Simulation summary

rhombohedral KAuF6 (space group R-3m) by DFT (PBEsol) => min. optical phonon freq. at Γ (imag. as negative) -47.71 1/cm
zincite (ZnO), biaxially strained by -1% in the (0001) plane by DFT (PBEsol) => V/N 11.7 Å³ per atom; vs experiment: unstrained ZnO (P63mc): volume 11.90 Å³/atom (298 K, diffraction)
marcasite-type FeSe2, uniaxially strained by +1% along [001] by DFT (PBEsol) => longest center-to-vertex distance in the Se coordination polyhedron 2.564 Å, avg. transverse strain ε_T -0.235 %
trigonal GaAl3N4 (space group P3m1) by mBJ => theoretical band gap E_g 4.39 eV; vs experiment: GaAl3N4 (alloy, P63mc): band gap 5.2 eV (film, doped, 295 K, photoluminescence)
tetragonal TaRuRhAl (space group P4mm) by r2SCAN meta-GGA => E_f -0.73 eV per atom
zinc-blende GaAs (space group F-43m), +1.2% uniaxial strain along [110] by DFT (PBEsol) => total energy per atom referenced to zero strain 1.069 meV atom⁻¹, applied uniaxial stress (σ > 0 for tension) 1.275 GPa
Ti3AlC (space group Pm-3m), -1.5% biaxial strain in the (001) plane by r²SCAN+rVV10 => average DOS within approximately ±0.2 eV of the Fermi level 0.555 states/eV per atom, total energy per atom referenced to zero strain 8.180 meV atom⁻¹, average in-plane stress (tensile positive) -6.225 GPa
cubic TiAgIrAl (space group F-43m) by PET-OMAD-S (machine-learned potential) => bulk elastic modulus 176 GPa
Cu3Sc2GaO6 (space group C2/m) by DFT (PBEsol) (remark: doubtful) => hole conductivity effective mass (directional harmonic mean) 2.779 m0
tetragonal B3N2P (space group I-4m2), +2% (100) biaxial strain, out-of-plane dimension fixed by DFT (PBEsol) => nearest-neighbor distance averaged over all atoms 1.685 Å, shortest N–neighbor distance in the first coordination shell 1.638 Å, longest center-to-vertex distance in the N coordination polyhedron 1.666 Å
NaN3 (space group R-3m), at 3 GPa by DFT (PBEsol) (remark: without LO-TO splitting) => highest Γ-point phonon frequency 2293 1/cm
vacancy-ordered double perovskite Rb2PtCl6 (space group Fm-3m) by r2SCAN meta-GGA => E_f -1.48 eV per atom; vs experiment: formation enthalpy -1245.6 kJ/mol (298 K)